DFT results

We ran MACE-MPA-0 (machine-learned potential) on Nb3Ta3C2B4 (P-3m1) and found that its elastic constant C44 is 228.2 GPa, its VRH Poisson's ratio is 0.246, its polycrystalline longitudinal sound velocity is 7.366 km/s, its polycrystalline transverse sound velocity is 4.273 km/s and its θD from the mean sound velocity is 618.1 K. When S (orthorhombic, Fddd) is measured, the bulk modulus is 7.7 GPa. When S (sulfur) (P3121) is calculated with PBE, the K0 is 6 GPa. When InNbO4 (Imm2) is calculated with SevenNet-0+D3(BJ) (machine-learned potential), the formation energy per atom is -2.07 eV per atom. Experiment gives unstrained SrMnO3 (4H hexagonal, P63/mmc) a = 5.453, c = 9.084 Å (X-ray powder diffraction). When hexagonal strontium manganite (P63/mmc) ((0001) in-plane biaxial strain of -1.5%) is calculated with PBE (remark: not the ground state), the cell length a is 5.422 Å, the c is 9.256 Å, the theoretical density is 5.370 g/cc, the average nearest-neighbor distance ⟨dNN⟩ is 2.061 Å, the shortest bond length from O to its first coordination sphere is 1.889 Å and the maximum first-shell bond length around oxygen is 1.914 Å. When In3GaTe2Se2 (F222) (+1% uniaxial strain along [001]) is calculated with r2SCAN, the cell length a is 7.013 Å, the b is 11.56 Å, the c is 11.90 Å, the theoretical density is 5.692 g/cc, the average nearest-neighbor distance ⟨dNN⟩ is 2.888 Å and the shortest bond length from In to its first coordination sphere is 2.626 Å. When W2MoS9 (Cmmm) is calculated with LDA, the electronic DOS in a window of about ±0.4 eV centered on the Fermi energy is 0.595 states/eV per atom. When Co6Pd (C2/m) (-2.4% biaxial strain in the (001) plane) is calculated with PET-OMat-S (machine-learned potential), the volume per atom is 11.3 A^3/atom. When Bi2Zn3S2Cl8 (C2/m) is calculated with PBE+D3(BJ), the volume per atom is 23.6 A^3/atom. When ZnHg4S5 (I-4m2) is calculated with r2SCAN, the elastic constant C33 is 77.90 GPa, the elastic constant C44 is 24.74 GPa, the VRH Poisson's ratio is 0.373, the polycrystalline longitudinal sound velocity is 3.502 km/s, the polycrystalline transverse sound velocity is 1.577 km/s and the θD from the mean sound velocity is 182.0 K. We ran vdW-DF-cx on PbMgO2 (P4mm) and found that its lowest zone-center optical phonon frequency (negative if imaginary) is 183.3 cm-1. When B2 RuSc ((111) in-plane biaxial strain of +2%) is calculated with PET-OMAD-S (machine-learned potential), the E(ε) − E(0) is 6.745 meV atom⁻¹ and the direction-averaged in-plane stress σip (positive for tension) is 3.430 GPa. When SnSiCO6 (P2) is calculated with HSE06@PBE, the calculated bandgap energy is 4.33 eV. When ordered Sn0.75Si0.25O2 (R-3) ((0001) in-plane biaxial strain of +1.6%) is calculated with PBEsol (remark: doubtful), the static εr is 26.3. We ran PBE+D4 on BiNaO2 (C2/c) (-0.75% [001] uniaxial strain) and found that its calculated bandgap energy is 0.90 eV. We ran PBE on Sn2Ir (Fm-3m) (pressurized to 4 GPa) (remark: without LO-TO splitting) and found that its highest-frequency Γ mode without LO–TO splitting is 157 cm-1. We ran LDA on TaCs3O8 (I-42m) and found that its volume per atom is 17.3 A^3/atom. We ran PBE on B2 FeCo ((001) in-plane biaxial strain of -3.6%) (remark: without LO-TO splitting) and found that its highest-frequency Γ mode without LO–TO splitting is 262 cm-1. We ran PBE+U on VCu4O4 (P-1) and found that its largest on-site spin moment is 1.080 Bohr magnetons. We ran PBEsol on ordered W0.5Mo0.5O3 (Pmm2) ((001) in-plane biaxial strain of -2.4%) (remark: doubtful: the gap is so narrow that the bands may be crossed or inverted) and found that its calculated bandgap energy is 0.14 eV. When NbTaScYO8 (P2) is calculated with LDA (remark: doubtful: it includes the strain energy of another functional's geometry), the formation energy per atom is -3.54 eV per atom. When SnSbF (P-6m2) (at 2 GPa) is calculated with LDA, the calculated bandgap energy is 0.00 eV. When MoSiC2 (P3m1) ((0001) in-plane biaxial strain of +2.4%) is calculated with PET-OMat-S (machine-learned potential) (remark: without LO-TO splitting), the highest-frequency Γ mode without LO–TO splitting is 721 cm-1. We ran PBE on MoLa2N2O2 (P-6m2) (pressurized to 2.5 GPa) and found that its electronic DOS in a window of about ±0.2 eV centered on the Fermi energy is 0.228 states/eV per atom and its largest on-site spin moment is 0.927 Bohr magnetons. When Ti2ZrHfO8 (P422) (-3% [110] uniaxial strain) is calculated with PBEsol, the calculated bandgap energy is 2.88 eV.